Simulation summary

In experiments on GaSb (F-43m), the bulk modulus is 57 GPa. Within DFT (PBE), GaSb-I is found to have a bulk modulus of 43 GPa. Ta2NbSi6 (C222) was studied in MACE-MPA-0 (machine-learned potential), where its bulk modulus equals 247 GPa. Mg6CdO7 (R-3m) was studied in MACE-MPA-0 (machine-learned potential), where its bulk modulus equals 146 GPa. Within GFN1-xTB (tight binding), Al8P7As (Cm) is found to have a bulk modulus of 51 GPa. Within MACE-MPA-0 (machine-learned potential), IrCuAl4 (P4/mmm) is found to have a bulk modulus of 118 GPa. Ba2LaVO6 (I4/m) was studied in PET-OMat-S (machine-learned potential), where its bulk modulus equals 123 GPa. W3MoS12 (P4/mmm) was studied in PET-MAD-S 1.6 (machine-learned potential), where its bulk modulus equals 116 GPa. Within PET-OMat-S (machine-learned potential), GaAl5P5N (Cm) is found to have a bulk modulus of 87 GPa.